Simulation summary

| Crystal | Symmetry | System | experimental value | Functional | Remark | Result |
|---|---|---|---|---|---|---|
| monoclinic Sn2GeSi5C4 | Pm, No. 6 | - | - | r2SCAN | doubtful: the cell and its end members may not have kept one structure | ΔH_mix relative to Ge3Si5C4 (Pm) and Sn3Si5C4 (Pm) 58.16 meV per atom |
| trigonal ZnCdMg2Te4 | P3m1, No. 156 | substitutional vanadium on the zinc site, 1 in 4 | - | PBEsol | doubtful | net spin magnetisation per cell 3.001 Bohr magnetons; largest local magnetic moment (spin contribution) 2.499 Bohr magnetons |
| trigonal Ga2InSbAs2 | P3m1, No. 156 | neutral antimony vacancy defect, 24-atom cell, from the pure elements | - | PBEsol | - | ΔEf 2.47 eV |
| (010) monoclinic VTaO5 surface | P21/m, No. 11 | 9.4 Å film | - | PET-MAD-S 1.6 (machine-learned potential) | - | surface formation energy 0.73 J m⁻² |
| (110) tetragonal NbTiHfN3 surface | I4mm, No. 107 | 6.6 Å film | - | PBEsol | - | E_vac − EF 2.73 eV |
| monoclinic Ti2SiGe | C2/m, No. 12 | - | - | PW91 | - | density of states within about 0.2 eV of the Fermi energy 0.560 states/eV per atom; mean Fermi speed 3.216 10⁵ m/s |
| Hf2Si | - | (101)-oriented film, about 10 Å thick, with Ge for the outermost Si | - | LDA | - | average nearest-neighbour interatomic distance 2.682 Å; vertical distance between the top and bottom atoms 8.473 Å; substituent–host nearest-neighbor distance in the film 2.703 Å |
| rhombohedral graphite (C) | R-3m | neutral H interstitial, under -0.75% of biaxial strain in the (0001) plane, 32-atom cell, from the pure elements | - | vdW-DF-cx | doubtful: it includes the strain energy of another functional's geometry | ΔEf 1.41 eV |
| trigonal Te | P3121 | (0001) surface, 6.0 Å film | Te (P3121): ionisation energy = 4.9 eV (photoemission threshold) | SCAN | - | VBM depth below vacuum 5.80 eV |
| trigonal ZnCdMg2O4 | P3m1, No. 156 | - | - | PBEsol | - | calculated widest DOS gap near the Fermi level EF 0.916 eV; calculated electronic gap between occupied and empty levels 0.916 eV |
| (11-20) rhombohedral Sn2SSe surface | R-3m, No. 166 | 4.1 Å film | - | optB86b-vdW | - | electron affinity χ 3.74 eV |
| (110) tetragonal CoFe2Mn surface | P4mm, No. 99 | 8.0 Å film | - | r2SCAN | - | E_vac − EF 4.64 eV |
| cubic MgTe | Fm-3m, No. 225 | - | MgTe (phase not stated): band gap = 3.49 eV | r2SCAN | - | calculated band gap 1.00 eV |
| GaIn3Se4 | - | freestanding sheet | - | PBE+D3(BJ) | - | calculated band gap 1.66 eV |
| monoclinic HfSSe | Cm, No. 8 | - | - | r2SCAN | doubtful | average electron effective mass 0.52 m₀ |
| orthorhombic Ti2ZrHfO8 | Cmm2, No. 35 | substitutional phosphorus on the oxygen site (site 2 of 4), 6.25% P | - | PBEsol | - | net spin magnetisation per cell 1 Bohr magnetons; largest local magnetic moment (spin contribution) 0.318 Bohr magnetons |
| B27 FeB | - | - | a = 5.51, b = 2.95, c = 4.06 Å (powder, room-temperature XRD, on the paper's own axes), density = 6.75 g/cm³ | PBE | - | length of lattice vector a 5.407 Å; length of lattice vector b 2.942 Å; length of lattice vector c 3.992 Å; density ρ 6.971 g/cm^3; average nearest-neighbour interatomic distance 1.962 Å; minimum atomic pair distance r_min 1.790 Å |
| rhombohedral CdMgS2 | R3m, No. 160 | - | - | LDA | doubtful: it includes the strain energy of another functional's geometry | formation enthalpy -1.05 eV per atom |
| (001) tetragonal WIn2O6 surface | P42/mnm, No. 136 | 14.5 Å film | - | r2SCAN | - | VBM depth below vacuum 5.00 eV |
| (111) L12 Cu3Al surface | - | 4.3 Å film | - | PBEsol | doubtful | density of states within about 0.2 eV of the Fermi energy 0.435 states/eV per atom |
| ScGaAl2P4 | P4/mmm | (110) surface, 12.9 Å film | - | WC | - | density of states within about 0.2 eV of the Fermi energy 0.349 states/eV per atom |
| H4MgCdO4 | C2/m | - | - | vdW-DF-C09 | - | compression modulus 65 GPa |
| cubic perovskite KZnF3 | Pm-3m | - | static permittivity = 8.85 | PBE | - | static εr 10.1 |
| (110) chalcopyrite CdGeAs2 surface | - | 8.6 Å film | - | r2SCAN | - | VBM depth below vacuum 5.21 eV |